| compound | symmetry | system | theory | remark | result | experimental value |
|---|---|---|---|---|---|---|
| Sr3Se2Te | P-3m1 | - | N12 | - | Θ_D (elastic) 240.5 K | - |
| RbCeS2 | R-3m, #166 | - | PBEsol+SOC | - | calculated band gap 0.00 eV | - |
| LiRu2B2 | P4/mbm | - | MACE-MPA-0 (machine-learned potential) | - | average volume per atom 9.4 Å³ per atom | - |
| Rb2PI5 | I4mm, #107 | - | HISS | without LO-TO splitting | maximum zone-center phonon frequency (no LO-TO splitting) 359 1/cm | - |
| CuAuMg6Zn4 | Imm2, #44 | - | r2SCAN | doubtful: the cell and its end members may not have kept one structure | AuMg3Zn2–CuMg3Zn2 mixing energy (Amm2 endmembers as reference) 6.461 meV/atom | - |
| PdAgZn2 | Fm-3m, #225 | - | PET-OMAD-S (machine-learned potential) | - | frequency of the lowest Γ-point optical mode (negative values denote imaginary frequencies) 122.5 1/cm | - |
| anatase titanium dioxide | I41/amd, #141 | -0.75% uniaxial deformation along [100] | GFN1-xTB (tight binding) | - | average volume per atom 10.2 Å³ per atom | unstrained TiO2 (I41/amd): volume 11.37 Å³/atom (298 K, diffraction) |
| Ba5SeS3Te | Cm, #8 | - | WC | doubtful | direction-averaged hole mass m_h (harmonic mean) 0.531 m_e | - |
| YScO2S | P4mm, #99 | - | HSE06 | - | calculated lowest direct band-gap energy E_dir 4.497 eV | - |
| L12 Fe3Al | Pm-3m | - | r2SCAN | - | density ρ 6.680 g/cm³; average distance from each atom to its closest neighbor 2.576 Å; mean interatomic distance between aluminum and its 12 nearest neighbouring atoms 2.576 Å | Fe3Al (Fm-3m): density 6.72 g/cm³ |
| Mg3BeO4 | Cm | - | r2SCAN | - | E_form -2.84 eV/atom | - |
| SiGe7O16 | P1 | - | r2SCAN | - | density ρ 4.245 g/cm³; average distance from each atom to its closest neighbor 1.706 Å; unit cell dimension a 7.333 Å; cell parameter along the b axis 7.380 Å; lattice constant c 7.473 Å; mean interatomic distance between silicon and its 4 nearest neighbouring atoms 1.621 Å | - |
| InGaSSe | R3m, #160 | -1% equibiaxial strain in (0001) | vdW-DF3-opt1 | - | total energy per atom referenced to zero strain 1.748 meV/atom; average of the two in-plane principal stresses (tension taken as positive) -1.014 GPa | - |
| NaAlS2 | C2/c | - | PBEsol | without LO-TO splitting | maximum zone-center phonon frequency (no LO-TO splitting) 497 1/cm | - |
| LaY2NC2 | P-3m1, #164 | - | r2SCAN+SOC | - | DOS within ~0.2 eV of E_F 1.050 states/eV per atom | - |
| Ga3AlNAs3 | Pmm2, #25 | - | PET-OMAD-S (machine-learned potential) | - | E_form -0.33 eV/atom | - |
| Ba6ZrTe3Se5 | Fmm2, #42 | - | r2SCAN+D3(BJ)-ATM | - | electron effective mass m* 0.71 m_e | - |
| Al2AsBi | R3m | - | TASK | - | calculated lowest direct band-gap energy E_dir 1.007 eV | - |
| rutile tin dioxide | - | -0.75% equibiaxial strain in (100) | vdW-DF-C09 | - | average volume per atom 12.6 Å³ per atom | unstrained SnO2 (P42/mnm): volume 11.97 Å³/atom (diffraction) |
| LaPdCu2 | R3m | - | PET-OMat-S (machine-learned potential) | without LO-TO splitting | maximum zone-center phonon frequency (no LO-TO splitting) 208 1/cm | - |
| BaPt2Au3 | Cmmm, #65 | - | PBEsol | - | polycrystalline longitudinal sound velocity 3.637 km/s; polycrystalline transverse sound velocity 1.855 km/s; Θ_D (elastic) 226.8 K | - |
| CaPbTe2 | R-3m, #166 | - | GLLB-SC | - | direction-averaged hole mass m_h (harmonic mean) 0.345 m_e | - |
| gallium niobate | C2/m, #12 | - | r2SCAN | - | frequency of the lowest Γ-point optical mode (negative values denote imaginary frequencies) 110.8 1/cm; mean κ_lat (T = 300 K) 9.125 W/(m·K); average κ_L at 300 K (isotopically pure) 9.142 W/(m·K) | - |
| Sr3Bi2Se6 | R-3m | - | DD-r2SCANH | - | calculated lowest direct band-gap energy E_dir 1.486 eV | - |